First-principles data

YScAl₂N₄ (R3m) by PET-OMat-S (machine-learned potential) → V/N 10.8 A^3/atom
BaSn₂O₃ (Pca2₁), point defect V_O (q = 0) (site 2 of 3), 24-atom simulation cell, with respect to the elemental phases by hybrid DFT (HSE06) (remark: doubtful: it includes the strain energy of another functional's geometry) → formation energy 3.93 eV
Sn₂SiGeN₄ (Cm) by r²SCAN+D3(BJ) → orientationally averaged effective hole mass (harmonic average) 0.586 m₀, highest zone-center phonon frequency of the computed cell 886.5 cm-1
Ca₂AgGaSe₄ (I4̄2m) by DFT (r2SCAN) → V/N 30.0 A^3/atom
La₃Pt₃Ge (P1̄) by DFT (r2SCAN) → electronic density of states near the Fermi level (within about 0.4 eV) 0.711 states/eV per atom
ordered SnS₁.₂Se₀.₈ (C2/m), two-dimensional crystal, number of layers: 2 by r²SCAN+D3(BJ)-ATM → calculated smallest direct gap 1.354 eV [measured: bulk SnS1.2Se0.8 (alloy, P-3m1): band gap 1.71 eV (300 K, piezoreflectance)]
AgGeSiP₃ (Cm) by DFT (PBEsol) → electronic density of states near the Fermi level (within about 0.4 eV) 0.144 states/eV per atom
(110)-oriented WCrFeAl surface (F4̄3m), 4.1-Å-thick slab by DFT (r2SCAN) → E_surf 2.22 J/m²
BaS₃ (Aea2) by HISS+SOC → calculated smallest direct gap 2.652 eV [measured: BaS3 (P-421m): optical gap 2.6 eV (give or take 0.1, at room temperature, from a Tauc plot of transmittance, on a polycrystalline film)]
(101)-oriented MoPt₃Cu₂ surface (P4/mmm), 8.0-Å-thick slab by r²SCAN+SOC → electronic density of states near the Fermi level (within about 0.2 eV) 0.728 states/eV per atom
Sr3SbBr3 (Pm-3m), neutral Sb-on-Br antisite, 28-atom cell by DFT (r2SCAN) (remark: doubtful: the moment doesn't fit the electron count, so bands are partly filled on this k-mesh) → M_tot per cell 1.879 μ_B, largest local spin magnetic moment μ_spin 0.495 μ_B
Sc₂InAl₂N₅ (Imm2) by DFT (PBEsol) → calculated largest gap near E_F 1.339 eV, calculated HOMO-LUMO gap 1.339 eV
CsCl-type FeAl, point defect Ru_Al, 1 of 16 replaced by DFT (PBEsol) → a-axis length 2.847 Å, average distance from the dopant site to its 8 nearest neighbors 2.466 Å, change in average atomic volume 0.152 %
VMo₆ (C2/m) by BEEF-vdW → electronic density of states near the Fermi level (within about 0.4 eV) 0.616 states/eV per atom
NiCuTe₄ (P2/m) by DFT (PBEsol) → V/N 22.3 A^3/atom
ordered InTe₀.₅S₀.₅ (R3m), two-dimensional crystal, 1 ML by r²SCAN+SOC (remark: doubtful: it includes the strain energy of another functional's geometry) → formation energy per atom -0.53 eV atom⁻¹